compound, space group, theory, result, expt.
Ti2SnO6, P-31m, AFQMC on the volume (with the RPA's size correction), bulk modulus by AFQMC 224.8 GPa; volume by AFQMC 10.66 Å³ per atom; correction by AFQMC to the volume -0.8 %, -
Sr₂MnSi₂O₇, P-42₁m, DFT (r2SCAN), volume 14 Å³ per atom, "volume 14.21 Å³/atom (293 K, diffraction)"
Na₄Pt₃O₈, R-3m, hybrid DFT (HSE06), computed band gap 2.9 eV, -
Zn₃MnS₄, P3m1, hybrid DFT (HSE06), largest atomic moment 4.26 μB; magnetisation 0.00 T; lead of parallel spins over the best other order -88 meV per magnetic atom, -
Hf2NbFe8Al, P3m1, DFT (r2SCAN), bulk modulus 149 GPa, -
CaNi₂O₄, Cmcm, "r2SCAN+DMFT at 600 K, paramagnetic", largest instantaneous local moment along one axis by DMFT 1.38 μB; paramagnet's largest lasting local moment along one axis by DMFT 0.85 μB; gap of the paramagnet by DMFT 0.0 eV, -
chalcopyrite copper gallium telluride, I-42d, DFT (r2SCAN), density 5.90 g/cm³; energy above competing phases -36 meV/atom; cohesive energy 3.16 eV/atom, "density 5.87 g/cm³ (chalcopyrite), cohesive energy 3.239 eV per atom (heat of atomization)"
Sb₄S₅Cl₂, Pnma, r2SCAN+rVV10, density 4.19 g/cm³; energy above competing phases 0 meV/atom; cohesive energy 3.17 eV/atom, -